formula  symmetry  system  method  remark  result  experiment
AgYSTe  Pmm2  -1% biaxial strain in the (001) plane  WC  -  computed VBM–CBM gap 0.21 eV  -
TaWSi2C4  P3m1  -  PET-OMat-S (machine-learned potential)  -  Voigt–Reuss–Hill shear modulus 81.97 GPa; isotropic Young's modulus in the Voigt–Reuss–Hill (VRH) scheme 217.4 GPa; elastic tensor component C$_{11}$ 344.6 GPa; elastic tensor component C$_{12}$ 134.5 GPa; elastic tensor component C$_{13}$ 120.2 GPa; elastic tensor component C$_{33}$ 442.2 GPa  -
α-Ta$_{5}$Si$_{3}$  -  -0.5% biaxial strain in the (110) plane  r²SCAN  -  a-axis lattice constant 6.526 angstrom; c-axis length 11.81 angstrom; crystallographic density D$_{x}$ 13.06 g/cc; mean nearest-neighbour distance 2.552 angstrom; shortest center-to-vertex distance in the Ta coordination polyhedron 2.555 angstrom; maximum distance from Ta to its first-shell neighbors 3.199 angstrom  unstrained Ta5Si3 (I4/mcm): density = 13.06 g/cm³ (X-ray); unstrained Ta5Si3 (β, W5Si3 type, I4/mcm): a = 9.88, c = 5.06 Å
hexagonal close-packed Zr  -  +3% biaxial strain in the (10-10) plane, other dimensions held  LDA  -  density of electronic states g(E) within roughly 0.2 eV on either side of the Fermi level 1.151 states/eV per atom; ⟨v$_{F}$⟩ 3.049 10⁵ m/s  -
PbCl$_{2}$  P4$_{2}$/mnm  -  GW (G0W0@PBE)  -  computed VBM–CBM gap 4.62 eV  PbCl2 (orthorhombic, Pnma): band gap = 4.88 eV (298 K)
CuPtZr$_{2}$  P4/mmm  -  PET-OMat-S (machine-learned potential)  -  elastic tensor component C$_{44}$ 35.60 GPa; Hill-averaged Poisson ratio 0.409; longitudinal sound speed in the polycrystalline material 4.130 km s⁻¹; polycrystalline shear wave velocity 1.620 km s⁻¹; θ$_{D}$^el 208.2 K  -
MnBaF$_{4}$  Cmc2$_{1}$  spins alternating (001) planes  LDA+U  doubtful: it includes the strain energy of another functional's geometry  E − E$_{FM}$ (FM-initialized reference) -7.24 meV per Mn atom  -
BiAgO$_{2}$  C2/m  -  LDA  -  computed min. direct gap 1.662 eV  -
wurtzite SiGe  -  -4.5% uniaxial strain along [11-20], other dimensions held  PBE  doubtful: the gap is so narrow that the bands may be crossed or inverted  computed min. direct gap 0.409 eV  -
Ni$_{3}$FeB$_{4}$  Pm  -  PBE  -  N(E$_{F}$) 0.410 states/eV per atom; spin polarization P close to the Fermi level -10.08 %; maximum atom-resolved spin moment 0.779 Bohr magnetons  -
NiPtGe$_{2}$  Pmn2$_{1}$  -  PBEsol  -  maximum distance from Pt to its first-shell neighbors 2.878 angstrom  -
GaScN$_{2}$  P4/mmm  on the lattice of ScAlN2  PET-OMat-S (machine-learned potential)  -  elastic tensor component C$_{44}$ 144.2 GPa  -
YScSi2O7  C2  -  PBE  doubtful  mean Y-site bond distance (CN = 6) 2.293 angstrom  -
BN  P$\bar{6}$m2  +3% biaxial strain in the (0001) plane, other dimensions held  HSE06  -  computed min. direct gap 5.561 eV  BN (hexagonal (layered), P63/mmc): smallest direct gap = 6.42 eV (film, 300 K, photocurrent excitation spectroscopy)
Hg$_{3}$CdBr$_{8}$  P$\bar{4}$2m  +2% biaxial strain in the (001) plane  PET-OMAD-S+D3(BJ) (machine-learned potential)  -  volume 30.4 Å³ per atom  -
Zn$_{2}$HgCdS$_{4}$  P3m1  -  PET-OMat-S (machine-learned potential)  -  Voigt–Reuss–Hill shear modulus 22.52 GPa; isotropic Young's modulus in the Voigt–Reuss–Hill (VRH) scheme 59.80 GPa; elastic tensor component C$_{11}$ 85.05 GPa; elastic tensor component C$_{12}$ 43.55 GPa; elastic tensor component C$_{13}$ 38.76 GPa; elastic tensor component C$_{33}$ 110.1 GPa  -